DFT results

In the lab, KNaLaNbO5 (P4/nmm) shows a volume of 15.55 Å³/atom (diffraction). Calculations on KNaLaNbO5 [P4/nmm] with r2SCAN meta-GGA yield a volume of 15.4 Å³/atom.
With r2SCAN meta-GGA, we obtain for LaThAl3 [Cmcm] a volume of 26.2 Å³/atom.
With r2SCAN+rVV10, we obtain for marcasite-type RuP2 [Pnnm] a formation energy of -0.70 eV/atom.
Calculations on ThW2Si2C [P4/mmm] with r2SCAN meta-GGA yield a volume of 16.0 Å³/atom.
Calculations on SrTaAsO6 [P312] with GGA-PBE yield a volume of 14.0 Å³/atom.
Calculations on the erbium nickel iodide Er2Ni2I [P6_3/mmc] with r2SCAN meta-GGA yield a mean surface energy of the equilibrium shape of 0.64 J/m², a share of the equilibrium shape on its main form of face of 58 %, a flatness of the equilibrium shape of 3.01, an elongation of the equilibrium shape of 1, a sphericity of the equilibrium shape of 0.77 and a formation energy of a 5 nm particle of -0.603 eV per atom.
Calculations on CaYSi4N7 [P6_3] with PBEsol, at the excited state's structure yield a depth of Ce³⁺'s 5d level below the conduction band of 0.59 eV.
Calculations on BCl3, 100 °C with B3LYP-D3(BJ) saddle energies with OrbMol vibrations in transition-state theory and a hole-coating simulation yield a log10 of the exposure that coats the hole, in Pa·s of 1.59 and a log10 of the slower surface's coated share of -4.19.
Calculations on TiN/HfO2 (1.2 nm)/SiO2 (0.4 nm) with 2 C and 1 N in the oxygen plane with GGA-PBE yield a work of separation of 8.23 J/m².
Calculations on hydrogen at an interstitial site in potassium strontium antimonide KSrSb [Pnma] with r2SCAN+rVV10, against HSE06's band edges yield a defect's donor level, below the conduction-band bottom of 1.01 eV, an interstitial hydrogen's acceptor level above the valence-band top of 1.04 eV and a defect's deepest level, from the nearer band edge of 1.01 eV.
With r2SCAN meta-GGA, we obtain for K8Sb2O9 [C2/m] a formation energy of -1.63 eV/atom.
With GGA-PBE, we obtain for intermetallic LaNiBi [P6_3/mmc] a magnetic moment of 0.00 μB/atom.